At the DFT-HSE06 level, BeAlPTe in R3m shows a computed energy band gap of 2.26 eV. At the DFT-r2SCAN level, purple plague (AuAl2) in Fm-3m shows a shear modulus μ of 45 GPa and an elastic modulus (E) of 119 GPa. At the DFT-HSE06 level, BaCdTe2 in C2/c shows an atomic volume of 38.8 Å³/atom. According to DFT-r2SCAN, BiIn2S4 in P4/nnc has a heat of formation of -0.63 eV/atom. At the r2SCAN+U level, Cu3BO3 in R-3c shows a bulk modulus K of 89 GPa. At the DFT-r2SCAN level, wolframite-type GaTaO4 in P2/c shows a LTC in the direction of easiest heat flow at 300 K from the phonon Boltzmann equation at the r2SCAN level of 11.62 W/m-K. At the r2SCAN+rVV10 level, AgScS2 in I41md shows a heat of formation of -1.39 eV/atom. According to DFT-HSE06, rock-salt RaO has a computed energy band gap of 3.12 eV. At the r2SCANh level, LaAgTi2O6 in R32 shows a computed minimum direct energy gap of 2.71 eV, a computed fundamental gap including spin–orbit effects of 2.58 eV, a volumetric mass density of 6.29 g/cm^3 and a ΔE vs. competing phases of 41 meV/atom. At the r2SCAN+U with independent particles and r2SCAN+U's gap, at long wavelengths level, TiV2O4 in Fd-3m shows an IPA birefringence Δn(0) in the static limit of 0.020 and a n(0) (IPA) of 2.67. According to DFT-r2SCAN, cinnabar-type HgSe in P3121 (carriers: holes, per-atom: 0.1) has a r2SCAN T_c for p-type doping of 0.1 holes per atom of 0.0 K, an anisotropic T_c at a doping of 0.1 holes per atom (r2SCAN) of 0.0 K, an e-ph coupling parameter for 0.1 doped holes per atom using the r²SCAN functional of 0.31 and a logarithmic average phonon frequency ω_log at 0.1 holes per atom in r2SCAN of 5.9 meV. According to r2SCAN, with HSE06's ε∞, Gd2Si2O7 in P21/c has a static ε_r of 13.1. At the r2SCAN+rVV10 level, DySb2AsSe5S in P21/m shows a volumetric mass density of 5.85 g/cm^3 and a ΔE vs. competing phases of 41 meV/atom. At the DFT-r2SCAN level, ScOs in Pm-3m shows an atomic volume of 16.5 Å³/atom. At the DFT-r2SCAN level, Ti4N3 in C2/m shows a volumetric mass density of 5.12 g/cm^3, a ΔE vs. competing phases of -1 meV/atom and a density of states at the Fermi level of 0.48 per eV per atom. According to optB86b-vdW, PbC2NH8I2Br in P1 has a heat of formation of -0.36 eV/atom. According to DFT-r2SCAN, CoBO3 in Pbca has a phonon MFP at 50% of cumulative κ_L at 300 K from the Boltzmann transport equation with r2SCAN of 177.5 nm and a Γ_4ph/Γ_total of heat-carrying phonons at 300 K (r2SCAN, BTE) of 1.0 %. At the DFT-HSE06 level, NaSrLaZn3O6 in P212121 shows a computed minimum direct energy gap of 3.67 eV. According to DD-RSH-CAM with spin-orbit coupling, AlSnPO6 in P312 has a computed difference between the lowest direct and fundamental band gaps (E_dir − E_g) in DD-RSH-CAM of 0.09 eV. At the r2SCAN+rVV10 level, Bi12Ir15Sb5S16 in R3 shows a bulk modulus K of 134 GPa. At the DFT-r2SCAN level, ZnPdIn2Te4 in I-42m shows a bulk modulus K of 47 GPa. At the r2SCAN+U level, Cu3O4 in P4/m shows a volumetric mass density of 4.85 g/cm^3 and a ΔE vs. competing phases of 111 meV/atom. At the r2SCAN+rVV10 level, ZrN in P63/mmc shows a shear modulus μ of 161 GPa and an elastic modulus (E) of 403 GPa. Experiment gives ZrN (Fm-3m) a Young's modulus of 340 GPa (sound velocity). Experiment gives ZrN (cubic rocksalt, Fm-3m) a shear modulus of 157 GPa. According to DFT-PBEsol, HfTiN2 in P63/mmc has an atomic volume of 10.3 Å³/atom.